DFT results

Within the study of a defect (r2SCAN, against HSE06's band edges), an interstitial platinum atom (Ptᵢ) in Mg₂C (dimagnesium carbide) (Fm3̄m) is found to have a formation energy of the defect with the Fermi level at mid-gap, under growth conditions that favour it of 5.75 eV and a midgap interstitial formation energy E_form relative to the elemental phase of 3.27 eV.

Within r2SCAN+rVV10, Bi₄GeTe₇ (P3̄m1) is found to have a volume of 33.6 Å3/atom.

Within r2SCAN, ZrNb₃ (Immm) is found to have a Wulff shape elongation of 1, a flatness of the equilibrium crystal shape of 1.013, an average surface energy of the equilibrium crystal shape of 1.99 J m-2, a formation energy ΔE_f for a 5 nm crystallite of 0.369 eV/atom and an equilibrium morphology sphericity of 0.96.

Within revTPSS, Cu3Au-type MgPt₃ is found to have a volume of 14.9 Å3/atom. Experimentally, MgPt3 (P4/mmm) has a volume of 14.00 Å³/atom (diffraction).

Within r2SCAN+rVV10, SrIr (Cmcm) is found to have a shear modulus G of 26 GPa and an E-modulus of 70 GPa.

In5P3Te3 (Pmm2) was studied in the study of doping limits (r2SCAN+rVV10, against HSE06's band edges), where its n-type doping limit below the conduction band minimum equals -0.27 eV and its p-type doping limit above the VBM equals -0.44 eV.

Within HSE06, AgCrHfS₄ (Imma) is found to have a calculated band gap of 1.63 eV.

NbO(AsO4) (P4/n) was studied in r2SCAN+rVV10, where its incompressibility equals 67 GPa.

Within HSE06, Pt3TiC32S16F48 (P-1) is found to have a calculated band gap of 0.97 eV.

Pr₁₇Dy₆ScO₃₆ (P1) was studied in r2SCAN, where its volume equals 16.8 Å3/atom.

Within r2SCAN, a Pd₂Ge(111) slab (I4/mmm) is found to have a surface energy of 1.14 J m-2.

Within r2SCAN, FeSi₁₅(CN₂)₈N₁₆ (P1) is found to have a shear modulus G of 32 GPa and an E-modulus of 85 GPa.

A neutral oxygen vacancy defect (Vac_O) in Ba₄Lu₆O₁₃ (Iba2) (O-rich conditions) was studied in r2SCAN, where its defect formation enthalpy ΔH_f equals 6.17 eV.

Within r2SCAN+D4, IrPt (R3̄m) is found to have a net magnetic moment μ of 0.00 μB/atom.

Within HSE06, Mg₂NF (I4₁/amd) is found to have a net magnetic moment μ of 0.00 μB/atom.

CTGS (CTGS) was studied in a hybrid's calculation of manganese's light (HSE06 ΔSCF on r2SCAN+U's structure, scaled to measurement), where its Mn²⁺ photoluminescence (PL) energy equals 2.134 eV.

Cu₂MgSnS₄ (copper magnesium tin sulfide) (I4̄2m) was studied in r2SCANh, where its calculated smallest valence-to-conduction band separation at the same k-point equals 1.37 eV, its calculated band gap in the presence of spin-orbit coupling equals 1.35 eV, its density equals 4.02 g/cm³ and its E_compound − E_competing phases equals -2 meV/atom. Experiment gives Cu2MgSnS4 (I-42m) a band gap of 1.6 eV.

Within r2SCAN+rVV10, Ag₈In₇TcTe₈Se₈ (C2) is found to have a density of 5.93 g/cm³, an E_compound − E_competing phases of 86 meV/atom and a cohesive energy of the solid of 3.20 eV/atom.

Within r2SCAN+rVV10, the (001) surface of Li2HgSiSe4 (I-42m) is found to have a surface energy of 0.49 J m-2.

Within r2SCAN, BaIr₂Ga₂ (Fddd) is found to have a ΔE_f of -0.65 eV/atom.

Within derived from HSE06, and from the study of self-trapping (r2SCAN, with the carrier's self-interaction removed), with any spin-orbit correction, Y₆WO₁₂ (R3̄) is found to have a calculated E_g (incl. any SOC shift) − STH level depth of 2.49 eV.

An interstitial chlorine atom (Clᵢ) in LaY₃O₆ (Ia3̄) was studied in r2SCAN, against HSE06's band edges, where its position of the defect's donor level below E_CBM equals 3.99 eV, its E_A − E_V equals 1.49 eV and its depth of the deepest CTL from the closest band edge equals 1.49 eV.

a MgHfAu₄(101) slab (C2/m) was studied in r2SCAN, where its surface energy equals 1.45 J m-2.

Within r2SCAN+rVV10, AcSeBr (P21/c) is found to have a calculated band gap of 3.36 eV.